Cs4Sn2Te7 (space group C2/c)
functional: HSE06
calculated direct band gap: 1.94 eV

PbBI5 (space group I-4)
functional: HSE06
calculated direct band gap: 2.59 eV

Rb3GaO3 (space group C2/m)
functional: HSE06
calculated direct band gap: 4.03 eV
calculated density: 4.37 g/cm3
E_hull (compound itself excluded from the hull): -25 meV atom⁻¹

CsSnBr2Cl (space group P4/mmm)
functional: HSE06
calculated direct band gap: 0.72 eV
experiment: CsSnBr2Cl (alloy, Pm-3m): band gap = 2.1 eV (diffuse reflectance)

CaGeO2(OH)2 (space group Fdd2)
functional: r²SCAN
calculated direct band gap: 4.60 eV

BaPdAs2 (space group Cmcm)
functional: HSE06
calculated direct band gap: 0.78 eV

TlICl (space group C2/c)
functional: HSE06
calculated direct band gap: 2.10 eV

CuIn5Se8 (space group P-4)
functional: HSE06
calculated direct band gap: 1.04 eV
experiment: CuIn5Se8 (P-42m): band gap = 1.32 eV (film)

NaMgSbO4 (space group Imma)
functional: HSE06
calculated direct band gap: 4.04 eV

CuZnPS4 (space group I-4)
functional: HSE06
calculated direct band gap: 3.27 eV
calculated density: 3.54 g/cm3

RbKCu2H4 (space group Imm2)
functional: HSE06
calculated direct band gap: 2.58 eV

Rb4CdSb2 (space group R-3m)
functional: HSE06
calculated direct band gap: 1.40 eV